Simulation summary

Task: estimate the hybrid DFT (HSE06) result for Ta2V3W in R-3m.
Answer: volume 15.4 Å³ per atom

Q: What does MACE-MPA-0+D3(BJ) (machine-learned potential) give for niobium oxide diiodide (NbOI$_2$) in C2/m, No. 12?
A: The volume is 27.6 Å³ per atom.

Task: estimate the PET-OMAD-S (machine-learned potential) result for AuIn$_4$AlTe$_8$ in P-42m, No. 111.
Answer: volume 33.2 Å³ per atom

Task: estimate the AM05 result for Pt$_2$NiCuAl$_2$ in R3m, No. 160.
Answer: volume 16.0 Å³ per atom

Q: What does PBE0 give for ordered Cs$_{0.5}$Na$_{0.5}$MgAs in P4mm, No. 99?
A: The volume is 29.2 Å³ per atom.

Q: What does rVV10 give for BiSbOS2 in P4/nmm (-1.5% biaxial strain in the (001) plane)?
A: The volume is 21.5 Å³ per atom.

Q: What does SCAN+rVV10 give for Rb$_2$YScS$_4$ in P-3m1, No. 164?
A: The volume is 25.4 Å³ per atom.

Task: estimate the PET-MAD-S 1.6 (machine-learned potential) result for GeSi$_2$ in I4$_1$/amd, No. 141 (at 1.5 gigapascals).
Answer: volume 20.6 Å³ per atom

Task: estimate the PET-OMat-S (machine-learned potential) result for CrBiO$_4$ in C2/c, No. 15.
Answer: volume 13.1 Å³ per atom

Task: estimate the HISS result for Pb$_4$MgS$_5$ in R-3m, No. 166.
Answer: volume 24.5 Å³ per atom

Task: estimate the DFT (LDA) result for MgZnO2 in R3m (-1% biaxial strain in the (0001) plane).
Answer: volume 11.3 Å³ per atom

Q: What does DFT (r2SCAN) give for LiC in Immm, No. 71?
A: The volume is 11.6 Å³ per atom.
Experimentally, LiC (Immm) has a volume of 11.99 Å³/atom (diffraction).

Q: What does HISS+SOC give for niobium digermanide (NbGe$_2$) in I4/mmm, No. 139?
A: The volume is 15.9 Å³ per atom.

Task: estimate the SCAN result for Ti$_6$AgTe$_2$ in P-62m, No. 189.
Answer: volume 18.2 Å³ per atom

Q: What does DFT (PBEsol) give for AuAlS$_2$ in I4/mcm, No. 140?
A: The volume is 18.7 Å³ per atom.

Task: estimate the MACE-MPA-0 (machine-learned potential) result for MoRhP in P-62m.
Answer: volume 13.5 Å³ per atom